Simulation summary

GGA-PBEsol run on Co2NiAg (P3m1), -0.5% uniaxial strain along [0001] finished: magnetization M = 1.0 μB/atom
r²SCAN run on Cs₂NaMnF₆ (C2/m, #12) finished: magnetization M = 0.4 μB/atom
GW (G0W0 from PBE) run on ZnSiN2 (P3m1), at 3 GPa finished: calculated E_gap = 1.7 eV
GGA-PBE run on Mg3P2 (P-3m1) finished: me* = 0.34 m0
PET-MAD-S 1.6 (machine-learned potential) run on CdHgTe2 (P-4m2), -1% uniaxial strain along [100] finished: V/N = 35 Å^3/atom
BLYP run on double perovskite Sr₂CuWO₆ (remark: doubtful: the run may have ended in a false, metastable or unconverged electronic or spin state) finished: magnetization M = 0.0 μB/atom
r²SCAN run on Ti2N2S (Cmc21) finished: calculated minimum direct energy gap = 1.691 eV
GGA-PBE run on ordered In₀.₅Al₀.₅N (Cm, #8) finished: V/N = 13 Å^3/atom
PET-OMat-S (machine-learned potential) run on ordered Cd₀.₅Hg₀.₅Se (P3m1, #156) finished: lowest optical phonon frequency at Γ (imaginary shown as negative) = 28.46 cm-1
rigid-ion Morse (force field) run on Ba₃Ti₂SnO₉ (P4/mmm, #123) finished: shear modulus (VRH average) = 90.74 GPa, E_VRH = 228.8 GPa, stiffness matrix element C11 = 240.1 GPa, stiffness matrix element C12 = 115.4 GPa, stiffness matrix element C13 = 119.2 GPa, stiffness matrix element C33 = 246.0 GPa
GGA-PBEsol run on Ag (Fm-3m), at 1.5 GPa finished: V/N = 16 Å^3/atom [experimental value: Ag (Fm-3m) at ambient pressure: volume 17.05 Å³/atom (293 K, diffraction)]
AM05 run on zinc-blende HgSe finished: shear modulus (VRH average) = 15.15 GPa, E_VRH = 41.13 GPa, stiffness matrix element C11 = 58.77 GPa, stiffness matrix element C12 = 42.85 GPa, stiffness matrix element C44 = 23.27 GPa, Poisson's ratio (Voigt–Reuss–Hill average) = 0.358 [experimental value: shear modulus 14.8 GPa (isotropic average of measured elastic constants), C11 69 GPa (0 K, 10 MHz ultrasonic pulse-echo), C12 51.9 GPa, C44 22.01 GPa (300 K, 10 MHz ultrasonic pulse-echo), Poisson's ratio 0.361 (isotropic average of measured elastic constants)]